BiF$_{12}$K$_2$Sb (space group Cmmm) was studied in DFT-PBEsol, where its ΔH$_f$ equals -2.40 eV per atom.

Within DFT-PBEsol, the (110) surface of galena (PbS) (space group Fm-3m) (14.6 Å film) is found to have an average nearest-neighbor distance of 2.843 Å, a separation of the film's two opposite outermost atomic planes of 12.34 Å and a minimum nearest-neighbour distance of 2.779 Å.

Within DFT (LDA), neutral V$_\text{S}$ in ordered BeSe$_{0.75}$S$_{0.25}$ (space group P$\bar{4}$3m) (64-atom supercell, referenced to the pure elements) (remark: doubtful: it includes the strain energy of another functional's geometry) is found to have a defect formation enthalpy ΔH$_f$ of 5.61 eV.

Zr$_\text{Sc}$ in O$_4$ScTa (space group Pnc2) (1 out of 4) was studied in r2SCAN+D3(BJ)-ATM, where its substitution energy equals 1.62 eV.

A sheet of HfSTe was studied in DFT-PBEsol (remark: doubtful), where its work function equals 4.68 eV.

Within DFT-PBE, neutral V$_\text{Se}$ (2-fold site) in CsFeSe$_2$ (space group Immm) (32 atoms/cell) (remark: doubtful) is found to have a total magnetic moment per cell of 24.93 μ_B.

Within WC, L12 LaPd$_3$ (space group Pm$\bar{3}$m) (remark: doubtful) is found to have an electronic density of states near the Fermi level (within about 0.4 eV) of 0.236 states/eV per atom.

Within rVV10, NbSe$_4$W (space group P$\bar{6}$m2) is found to have a lattice parameter along the a axis of 3.427 Å and a unit-cell parameter c of 13.05 Å.

Sb$_\text{Sn}$ in Mn$_3$Sn (space group P6$_3$/mmc) (1 out of 6) was studied in DFT-PBEsol, where its electronic density of states near the Fermi level (within about 0.4 eV) equals 1.034 states/eV per atom, its electron spin polarization in an energy window around E$_F$ equals 28.70 %, its total magnetic moment per cell equals 29.58 μ_B and its max. atomic spin moment m$_s$ equals 1.618 μ_B.

As$_\text{O}$ in GeN$_2$OSi (space group P2$_1$) (25% As substitution) was studied in DFT-PBEsol (remark: doubtful: the cell isn't fully relaxed), where its total magnetic moment per cell equals 1 μ_B and its max. atomic spin moment m$_s$ equals 0.374 μ_B.

Sn$_\text{Bi}$ (next to 6 S) in Bi$_2$MnS$_2$Te$_2$ (space group R3m) (12.5% Sn substitution) was studied in rev-vdW-DF2, where its lattice parameter along the a axis equals 4.069 Å, its unit-cell parameter c equals 39.55 Å, its mean distance between the dopant and its 6 nearest neighbours equals 2.947 Å and its ΔV/V (per-atom volumes) equals -0.772 %.

Within PBE+D3(BJ), Ge$_\text{Bi}$ in BiNa$_3$ (space group Fm$\bar{3}$m) (1 out of 8) (remark: doubtful: it includes the strain energy of another functional's geometry) is found to have a substitution energy of 1.66 eV.

The (11$\bar{2}$0) surface of hexagonal FeSe (space group P6$_3$/mmc) (d$_{slab}$ = 3.8 Å) was studied in DFT (LDA), where its work function equals 5.45 eV. Experimentally, FeSe (P4/nmm) has a work function of 5.05 eV (on the (001) face, by laser photoemission, on a cleaved crystal).

Within DFT-PBEsol, RuCo5 (space group C2/m) is found to have a volume of 10.9 Å^3/atom.

Within HSE06@PBE, 3R-MoS$_2$ (space group R3m) is found to have a theoretical band gap E$_g$ of 1.23 eV.

Within DFT-PBE, AlGa$_2$InO$_6$ (space group R3) (remark: doubtful: it includes the strain energy of another functional's geometry) is found to have an alloy formation enthalpy from the R3c parent compounds InGaO$_3$ and AlGaO$_3$ of 18.36 meV atom⁻¹.

Within HSE06@PBE, the (100) surface of ZrSiO4 (space group I-4m2) (3.7 Å film) is found to have a theoretical band gap E$_g$ of 5.59 eV. Measurements on bulk ZrSiO4 (amorphous) find a band gap of 6.0 eV.

Within DFT-PBEsol, the (10$\bar{1}$0) surface of AlCo (space group R$\bar{3}$m) (d$_{slab}$ = 4.6 Å) is found to have an electronic density of states near the Fermi level (within about 0.2 eV) of 0.750 states/eV per atom, an electron spin polarization in an energy window around E$_F$ of -21.04 % and a max. atomic spin moment m$_s$ of 1.339 μ_B.

Within DFT-r2SCAN, a sheet of GeSb$_2$Se$_4$ (remark: doubtful) is found to have an ionization potential (IP) of 4.92 eV.

Neutral V$_\text{Ta}$ in SSe$_3$TaW (space group P3m1) (24-atom supercell, referenced to the pure elements) was studied in PET-OMAD-S (machine-learned potential) (remark: doubtful: it includes the strain energy of another functional's geometry), where its defect formation enthalpy ΔH$_f$ equals 4.18 eV.

Within DFT-PBE, the (110) surface of ordered Ta$_{0.25}$Nb$_{0.75}$ (space group Fm$\bar{3}$m) (d$_{slab}$ = 7.0 Å) is found to have a surface energy σ of 2.17 J m-2.

Within optB88-vdW, neutral V$_\text{Hf}$ in Hf$_3$Se$_8$Sn (space group P$\bar{3}$m1) (36 atoms/cell) is found to have an electronic density of states near the Fermi level (within about 0.4 eV) of 0.426 states/eV per atom.

The (001) surface of rock-salt BrLi (space group Fm$\bar{3}$m) (d$_{slab}$ = 13.5 Å) was studied in SCAN, where its ionization potential (IP) equals 6.91 eV.

Al$_3$As$_2$GaSb$_2$ (space group Pm) was studied in DFT-PBEsol, where its transverse elastic wave velocity in the polycrystal equals 2.784 km/s and its elastic-constant Debye temperature T$_D$ equals 311.7 K.

The (11-20) surface of wurtzite CdO (space group P63mc) (7.3 Å film) was studied in DFT (LDA), where its theoretical band gap E$_g$ equals 0.68 eV. In the lab, CdO (Fm-3m) shows an optical gap of 2.29 eV (polycrystal, direct, Burstein-shifted, electron concentration 0.9 to 1.6e20 cm-3, photocurrent quantum yield spectra).

Within DFT-PBE, the (100) surface of alpha-O$_2$Pb (d$_{slab}$ = 10.1 Å) is found to have an EA of 7.59 eV.

A sheet of BrPPt (space group P3m1) (N = 3 layers) was studied in DFT (LDA), where its ionization potential (IP) equals 5.35 eV.

Within DFT-HSE06, a sheet of As$_3$Sb$_3$Se$_4$Te$_5$ (remark: doubtful) is found to have an EA of 4.00 eV.

The (100) surface of C$_2$Hf$_5$N$_3$ (space group R$\bar{3}$m) (d$_{slab}$ = 11.1 Å) was studied in DFT-PBEsol, where its work function equals 4.48 eV.

AgBiBr$_2$Cs$_2$I$_4$ (space group I4/mmm) was studied in DFT-PBEsol, where its bulk modulus K equals 24 GPa.

Within DFT (LDA), a neutral Si vacancy (site 1 of 4) in Si4Ge3Sn (space group Pmm2) (32-atom cell) is found to have a theoretical HOMO-LUMO energy gap ΔE$_{HL}$ of 0.000 eV.

A15 SiV$_3$ was studied in LDA (VWN) (remark: doubtful), where its electronic density of states near the Fermi level (within about 0.4 eV) equals 1.162 states/eV per atom.